CsCl-type CsAu (Pm3̄m) by DFT-HSE06 -> calculated direct band gap 1.930 eV
MnFePtNi9 (P3m1), -2.4% biaxial strain in the (0001) plane, other dimensions held by DFT-PBEsol -> D(E) averaged from about 0.4 eV below to about 0.4 eV above EF 1.107 states/eV per atom, spin polarization ratio near the Fermi energy -30.96 %, maximum site-projected spin moment 3.160 μB, elastic strain energy 23.59 meV/atom, average in-plane stress (tensile positive) -15.05 GPa
CsGaS₂-mC16 (C2/c), under biaxial strain of +2.4% in the (001) plane, other dimensions fixed by HSE06@PBE -> calculated direct band gap 3.924 eV
Hg₃Zn₅S₈ (P3m1), +2% biaxial strain parallel to (0001) by AM05 -> elastic strain energy 5.635 meV/atom, average in-plane stress (tensile positive) 2.012 GPa
MgMn₆Sn₆ (P6/mmm), -1% biaxial strain parallel to (0001) by DFT-PBEsol -> unit-cell parameter a 5.309 Å, unit-cell parameter c 8.837 Å, theoretical density 8.208 g/cm³, mean NN distance 2.692 Å, minimum first-shell coordination distance d_min of Mn 2.654 Å, distance from Mn to its farthest first-shell neighbor 2.732 Å; vs experiment: unstrained MgMn6Sn6 (P6/mmm): a = 5.517, c = 9.032 Å (powder, X-ray diffraction)
Ta2VN3 (P-6), -2.25% biaxial strain in the (0001) plane by DFT (LDA) -> strain component in the direction normal to (0001) 1.123 %
SnSi₂CGe₂ (P3m1), uniaxial [0001] strain of -2% by DFT-PBEsol (remark: doubtful) -> D(E) averaged from about 0.4 eV below to about 0.4 eV above EF 0.132 states/eV per atom
Mg₆Se₅Te (P3m1) by DFT-r2SCAN -> Debye temperature derived from elastic moduli 245.0 K
SnGe₃Si₂N₈ (Pm), uniaxially strained by -1.5% along [100], zero transverse strain by HSE06@PBE -> calculated electronic band gap 3.65 eV
TaMoS₂Se₂ (P3m1), -1.5% biaxial strain parallel to (0001) by DFT-r2SCAN -> D(E) averaged from about 0.4 eV below to about 0.4 eV above EF 0.336 states/eV per atom
Mn3Fe3SnGe (P-6m2), at 10 GPa by DFT-PBEsol -> magnetization M 1.25 μB per atom
InS (R3m), constrained to the InSe lattice by HSE06@PBE -> calculated direct band gap 0.842 eV; vs experiment: unstrained InS (orthorhombic, Pnnm): smallest direct gap = 2.58 eV (single crystal, 10 K, optical absorption)
Sr₂Mg₂NiF₁₀ (C2/m) by PBE+U -> V/N 12.8 Å3/atom
SrCaTi₂O₆ (Cmcm) by DFT-PBE -> V/N 11.9 Å3/atom
V₃WC₄ (Pm3̄m) by MACE-MPA-0 (machine-learned potential) -> B0 360 GPa
InGaN₂ (R3̄m), P = 4 GPa by MACE-MPA-0 (machine-learned potential) -> lowest zone-center optical phonon frequency (negative if imaginary) 113.4 cm⁻¹